Computed values

| crystal | space group | case | lab value | method | remark | result |
|---|---|---|---|---|---|---|
| orthorhombic Ca₂Pt₂Zn | No. 71 | - | - | DFT-PBEsol | - | formation energy -0.8 eV per atom |
| YAlCO | P63mc | - | - | DFT (r2SCAN) | - | volume 13 Å³ per atom |
| cubic chromium diarsenide | No. 205 | - | - | rSCAN | - | magnetic moment 1.0 μB per atom |
| hexagonal Hf₃Co₂Li₃ | No. 189 | - | - | DFT (r2SCAN) | - | density of states within about 0.2 eV of the Fermi level 0.749 states/eV per atom |
| dhcp cobalt | - | ferromagnetic (11-20) sheets with alternating magnetization | Co (hexagonal, P63/mmc): density = 8.83 g/cm³ | DFT-PBEsol | - | density 9.937 g/cm³; mean distance to the nearest neighbour 2.404 Å |
| monoclinic IrSbTe | No. 14 | - | - | SCAN | - | density of states within about 0.4 eV of the Fermi level 0.082 states/eV per atom |
| monoclinic C₆H₄BrNO | No. 14 | at 4 GPa | C6H4BrNO (P21/c) at ambient pressure: volume = 12.52 Å³/atom (290 K, diffraction) | r2SCAN+D3(BJ) | - | volume 10 Å³ per atom |
| trigonal MoNbSeTe₃ | No. 156 | - | - | hybrid DFT (HSE06) | doubtful: it includes the strain energy of another functional's geometry | formation energy -0.5 eV per atom |
| rhombohedral AuVF₆ | No. 148 | +3% axial strain along [0001] at fixed cross-section | - | M05-2X | - | calculated smallest direct gap 5.195 eV |
| orthorhombic CsSr₂BiO₅ | No. 71 | same cell size and shape as RbSr₂BiO₅ | - | LMBJ | doubtful | hole mass (harmonic mean over directions) 3.506 m_e |
| hexagonal Co₃Si | No. 194 | +3% axial strain along [1-100] at fixed cross-section | unstrained Co3Si (phase not stated): band gap = 0 eV (metallic, no gap) | DFT (r2SCAN) | - | calculated band gap 0.0 eV |
| monoclinic Cs₂H₂Te | No. 15 | - | - | hybrid DFT (HSE06) | - | calculated smallest direct gap 3.677 eV |